Calculated properties

r²SCAN gives SrCeBiAuO<sub>6</sub> [Pm] a cell volume per atom of 14.9 A^3/atom.

r²SCAN predicts that PdTaBO6 [P-1] has a cell volume per atom of 10.1 A^3/atom.

r²SCAN predicts that chromous sulfide (CrS) [P6<sub>3</sub>/mmc] has a cell volume per atom of 16.0 A^3/atom.

r²SCAN gives LiZr<sub>2</sub>S<sub>3</sub> [P3<sub>1</sub>] a cell volume per atom of 17.4 A^3/atom.

r²SCAN predicts that MnPdPt [Pmm2] has a cell volume per atom of 14.8 A^3/atom.

r2SCAN+rVV10 gives HgNiSe<sub>2</sub> [C2/m] a cell volume per atom of 21.5 A^3/atom.

r2SCAN+rVV10 predicts that Ag<sub>2</sub>CuAsS<sub>4</sub> [I-42m] has a cell volume per atom of 20.6 A^3/atom.

rev-vdW-DF2 predicts that S [P21212] has a cell volume per atom of 26.0 A^3/atom. In experiments on S (Fddd), the volume is 25.52 Å³/atom (diffraction).

r2SCAN+rVV10 predicts that ScIn<sub>3</sub>Se<sub>6</sub> [P3m1] has a cell volume per atom of 26.9 A^3/atom.

r²SCAN predicts that akimotoite (magnesium metasilicate) [R-3] has a cell volume per atom of 8.8 A^3/atom. When MgSiO3 (R-3) is measured, the volume is 8.75 Å³/atom (diffraction).

r2SCAN+rVV10 predicts that Sc<sub>2</sub>Zr<sub>4</sub>O<sub>8</sub>Se<sub>2</sub>S [P3m1] has a cell volume per atom of 14.2 A^3/atom.

r²SCAN predicts that PaSc<sub>2</sub>C<sub>2</sub> [P-3m1] has a cell volume per atom of 17.6 A^3/atom.